DFT results

Calculations on Cu2ZnSnSe2Te2 in C2 (+1.5% uniaxial strain along [001]) with DFT-LDA yield a calculated energy gap of 0.00 eV.

With DFT-LDA, we obtain for Ba2SrPbTe4 in P2/m (on the lattice of Ba2SrCaTe4) a calculated energy gap of 2.05 eV.

With M06-HF, we obtain for MgSc2SiO6 in P-6m2 a calculated energy gap of 9.94 eV.

With mBEEF, we obtain for NbW3Se6Te2 in P-6m2 (-1.6% uniaxial strain along [1-100]) a calculated energy gap of 0.00 eV.

With HSE, we obtain for Zn2Pb2AsP2Sb in P1 (remark: doubtful) a calculated energy gap of 0.23 eV.

Calculations on Zr4Rh4SbAs3 in P-43m (-2.25% uniaxial strain along [001]) with HSE yield a calculated energy gap of 1.52 eV.

Calculations on ordered In0.5Ga0.5P in P3m1 (+1.5% biaxial strain in the (0001) plane, other dimensions held) with GGA-PBEsol yield a calculated energy gap of 0.46 eV. In experiments on unstrained In0.5Ga0.5P (alloy, F-43m), the band gap is 1.9 eV (295 K).

With HSE, we obtain for NaLi2AcBi2 in P-3m1 (on the lattice of NaLi2AcSb2) a calculated energy gap of 0.60 eV.

Calculations on C8H9ClN2O3 in P-1 with HSE06+D3 yield a calculated energy gap of 4.35 eV.

Calculations on C10H18Br2N4Te2Sn in P-1 with DFT-LDA yield a calculated energy gap of 2.49 eV.

With GGA-PBEsol, we obtain for Li2Ga2SiS6 in Cc (on the lattice of Li2In2SiS6) a calculated energy gap of 2.35 eV.

With GGA-PBEsol, we obtain for Fe7Pd3 in P3m1 (on the lattice of Fe7Co3) (remark: doubtful: it relaxed to a cell whose proportions differ from the given one's by over 8%) a calculated energy gap of 0.00 eV.